{"compound": "MgP4", "space_group": "P2_1/c", "method": "GW (G₀W₀@r2SCAN)", "calculated band gap [eV]": 1.3}
{"compound": "PON", "space_group": "Cc", "method": "hybrid DFT (HSE06)", "calculated band gap [eV]": 6.7}
{"compound": "Th3P4-type Th3As4", "method": "hybrid DFT (HSE06)", "net moment [μB per atom]": 0.0}
{"compound": "LiPaN2", "space_group": "R-3m", "method": "HSE06, on the structure from optB86b-vdW", "electronic permittivity in HSE06": 7.44}
{"compound": "K3TeF", "space_group": "Pm-3m", "method": "hybrid DFT (HSE06)", "calculated least direct gap [eV]": 3.37}
{"compound": "PbPdTe", "space_group": "P2_13", "method": "r2SCAN+rVV10", "energy of formation [eV per atom]": -0.4}
{"compound": "K2CdSn4", "space_group": "Imm2", "method": "r2SCAN+rVV10", "static permittivity": 14}
{"compound": "KMgP", "space_group": "P4/nmm", "method": "hybrid DFT (HSE06)", "net moment [μB per atom]": 0.0}
{"compound": "Mg5InGa", "space_group": "P4/mmm", "method": "DFT (r2SCAN)", "net moment [μB per atom]": 0.0}
{"compound": "BaIBr", "space_group": "Pnma", "system": "temperature: 300", "method": "Boltzmann equation in PET-MAD, on a structure that the potential relaxed and DFT didn't", "share of the lattice thermal conductivity that is tunnelling between modes at 300 K by the Boltzmann equation in a learned potential [%]": 15, "share of the heat-carrying phonons' scattering that is by four-phonon collisions at 300 K by the Boltzmann equation in a learned potential [%]": 14, "free path beyond which half of the heat is carried at 300 K by the Boltzmann equation in a learned potential [nm]": 8.1}
{"compound": "CsY(CN2)F2", "space_group": "P4/nmm", "method": "DFT (r2SCAN)", "calculated band gap [eV]": 4.5}
{"compound": "Ca5Ga5Si3H2", "space_group": "R3m", "method": "DFT (r2SCAN)", "volume [Å³ per atom]": 20}
{"compound": "SrTaN2", "space_group": "P63/mmc", "method": "DFT (r2SCAN)", "volume [Å³ per atom]": 13}
{"compound": "AlRhO3", "space_group": "R3m", "method": "DFT (r2SCAN)", "remark": "without LO-TO splitting", "top optical phonon [cm⁻¹]": 710}
{"compound": "Ti3GeC2 MAX phase", "method": "DFT (r2SCAN)", "volume [Å³ per atom]": 12}
{"compound": "WRePt", "space_group": "P-6m2", "system": "wavelength: 633, thickness: 10", "method": "PBEsol, from the optical spectrum", "plasma energy of the free electrons [eV]": 4.97}
{"compound": "NaSrAu2P2", "space_group": "P-3m1", "method": "DFT (PBEsol)", "phonon-limited resistivity at 300 K along the best direction [μΩ cm]": 11.84, "ratio of the highest to the lowest resistivity by direction": 182.57, "phonon-limited resistivity at 77 K by Ziman's formula [μΩ cm]": 2.98, "rise of the phonon-limited resistivity with temperature at 300 K [% per K]": 0.37, "Drude lifetime of the electrons at 300 K [fs]": 16.9, "plasma energy in PBEsol [eV]": 4.05}
{"compound": "Tl2MgF4", "space_group": "I4/mmm", "method": "DD-r2SCANH with spin-orbit coupling", "excess of the least direct gap over the band gap by DD-r2SCANH [eV]": 0.00}
{"compound": "Cr3Si-type Mo3Si", "method": "DFT (r2SCAN)", "share of sunlight that a flat surface absorbs [%]": 37, "plasmonic quality −ε1/ε2 at 633 nm": 0.00, "reflectance at 633 nm [%]": 59, "contrast of the reflectance between polarisations at 633 nm [points]": 0, "ratio of the second-greatest to the greatest of the three principal plasma energies": 1}
{"compound": "CuH", "space_group": "P6_3mc", "method": "DFT (r2SCAN)", "density [g/cm³]": 6.83, "energy above competing phases [meV/atom]": 109, "cohesive energy [eV/atom]": 3.00, "lab value": "density 6.39 g/cm³ (wurtzite)"}
{"compound": "SrZnO2", "space_group": "Pnma", "system": "temperature: 300", "method": "Boltzmann equation in PET-MAD, on a structure that the potential relaxed and DFT didn't", "share of the lattice thermal conductivity that is tunnelling between modes at 300 K by the Boltzmann equation in a learned potential [%]": 7, "share of the heat-carrying phonons' scattering that is by four-phonon collisions at 300 K by the Boltzmann equation in a learned potential [%]": 5, "free path beyond which half of the heat is carried at 300 K by the Boltzmann equation in a learned potential [nm]": 19.3}
{"compound": "Li4PdHg2Cd", "space_group": "I4/mmm", "method": "PBEsol, quasi-harmonic to first order", "mean Grüneisen parameter at 300 K by PBEsol": 2.24, "thermal pressure coefficient at 300 K by PBEsol [MPa/K]": 5.27}
{"compound": "Ti2Mo2Hg", "space_group": "I4/mmm", "method": "DFT (LDA)", "energy of formation [eV per atom]": -0.2}
{"compound": "Ni6GeTe2", "space_group": "I4mm", "method": "DFT (r2SCAN)", "volume [Å³ per atom]": 14}
{"compound": "PrB2C2", "space_group": "P4/mbm", "method": "PBEsol, at 300 K with vibrations", "volume at 300 K with vibrations by PBEsol [Å³ per atom]": 11.17, "lab value": "volume 11.07 Å³/atom (diffraction)"}
{"compound": "LuRh2In", "space_group": "Fm-3m", "method": "DFT (r2SCAN)", "net moment [μB per atom]": 0.0}
{"compound": "HgCd2", "space_group": "I4/mmm", "method": "r2SCAN+rVV10", "share of sunlight that a flat surface absorbs [%]": 19, "plasmonic quality −ε1/ε2 at 633 nm": 0.74, "reflectance at 633 nm [%]": 74}
{"compound": "pyrite-type ZnO2", "method": "DFT (r2SCAN)", "electronic permittivity": 3.79, "lowest optical vibration at Γ [cm⁻¹]": 132, "highest vibration at Γ, with the longitudinal shift [cm⁻¹]": 882}
{"compound": "Ge3Br4Cl2", "space_group": "P-1", "method": "r2SCAN+rVV10", "lowest optical vibration [cm⁻¹]": 30, "highest vibration at Γ, with the longitudinal shift [cm⁻¹]": 278}
{"compound": "Rb2Bi2Cl5F3", "space_group": "Amm2", "method": "r2SCAN+rVV10", "volume [Å³ per atom]": 24}
{"compound": "PbBiO2I", "space_group": "C2/m", "method": "hybrid DFT (HSE06)", "net moment [μB per atom]": 0.0}
{"compound": "Sb2O2(SO4)", "space_group": "C2/c", "method": "r2SCAN+D4", "volume [Å³ per atom]": 15}